{"compound": "Cs₂MoNaF₆", "space_group": "Fm3̄m", "method": "PBE", "volume [A^3/atom]": 18.2}
{"compound": "LaPd₂Si", "space_group": "R3̄m", "method": "PBE", "volume [A^3/atom]": 20.6}
{"compound": "BaSrTi₂O₆ (BST50)", "space_group": "Fm3̄m", "system": "+1% uniaxial strain along [110]", "method": "rigid-ion Morse (force field)", "volume [A^3/atom]": 12.5}
{"compound": "CoNi3Cu8", "space_group": "Pm-3m", "system": "-2.4% biaxial strain in the (110) plane", "method": "PBE", "volume [A^3/atom]": 13.7}
{"compound": "ordered GaSb₀.₇₅P₀.₂₅", "space_group": "P4̄3m", "method": "LDA", "volume [A^3/atom]": 25.4}
{"compound": "ordered Al₀.₅In₀.₅Sb", "space_group": "P4̄m2", "method": "PBE+D3", "volume [A^3/atom]": 32.8}
{"compound": "Na₂Se (sodium selenide)", "space_group": "P6₃/mmc", "system": "at 0.5 GPa", "method": "PET-OMAD-S (machine-learned potential)", "volume [A^3/atom]": 22.1, "measured": "Na2Se (Fm-3m) at ambient pressure: volume = 26.31 Å³/atom (diffraction)"}
{"compound": "YMn₃Nb₃Ge₆", "space_group": "P6mm", "method": "PBEsol", "volume [A^3/atom]": 16.1}
{"compound": "La₂CrNiO₆", "space_group": "R3̄", "method": "PBEsol", "volume [A^3/atom]": 11.4}
{"compound": "NbMo₅", "space_group": "Cmmm", "method": "PBEsol", "volume [A^3/atom]": 15.7}
{"compound": "Hf₂SnSiO₈", "space_group": "I4̄m2", "system": "-1.5% biaxial strain in the (001) plane", "method": "LDA", "volume [A^3/atom]": 11.4}
{"compound": "In₂Ge₄O₁₁", "space_group": "P1̄", "method": "rev-vdW-DF2", "volume [A^3/atom]": 16.1}
{"compound": "BaNi₂As₂", "space_group": "C2/m", "method": "PET-OMat-S (machine-learned potential)", "volume [A^3/atom]": 20.4}
{"compound": "ZrPtGe₂Si₂", "space_group": "C2", "method": "MACE-MPA-0 (machine-learned potential)", "volume [A^3/atom]": 16.7}
{"compound": "PdNi", "space_group": "R3̄m", "system": "+2% biaxial strain in the (0001) plane", "method": "MACE-MPA-0 (machine-learned potential)", "volume [A^3/atom]": 13.7}
{"compound": "InSe (indium monoselenide)", "space_group": "P6₃mc", "method": "PET-MAD-S 1.6 (machine-learned potential)", "volume [A^3/atom]": 30.9}
{"compound": "Li₈SnO₆ (octalithium stannate)", "space_group": "R3̄", "method": "PET-OMat-S+D3(BJ) (machine-learned potential)", "volume [A^3/atom]": 8.6, "measured": "volume = 8.77 Å³/atom (diffraction)"}
{"compound": "ZnTlInO4", "space_group": "R3m", "method": "r2SCAN", "volume [A^3/atom]": 13.6}
{"compound": "La₂ScAl₃O₉", "space_group": "Cmmm", "method": "MACE-MPA-0 (machine-learned potential)", "volume [A^3/atom]": 10.6}
{"compound": "YAlGa2N4", "space_group": "I-4", "system": "-1.6% uniaxial strain along [001]", "method": "r2SCAN", "volume [A^3/atom]": 12.6}
{"compound": "ordered Sn₀.₇₅Ge₀.₂₅Se", "space_group": "Pm", "system": "+1% biaxial strain in the (001) plane", "method": "r²SCAN+rVV10", "volume [A^3/atom]": 26.7}
{"compound": "ordered MoSe₀.₇₅Te₁.₂₅", "space_group": "Pm", "system": "+2% uniaxial strain along [010]", "method": "rVV10", "volume [A^3/atom]": 24.9}
{"compound": "NiPdSi₂", "space_group": "P2₁", "system": "at 8 GPa", "method": "PET-OMat-S (machine-learned potential)", "volume [A^3/atom]": 12.4}
{"compound": "Ga₄TeSeS₂", "space_group": "P3m1", "method": "rVV10", "volume [A^3/atom]": 25.4}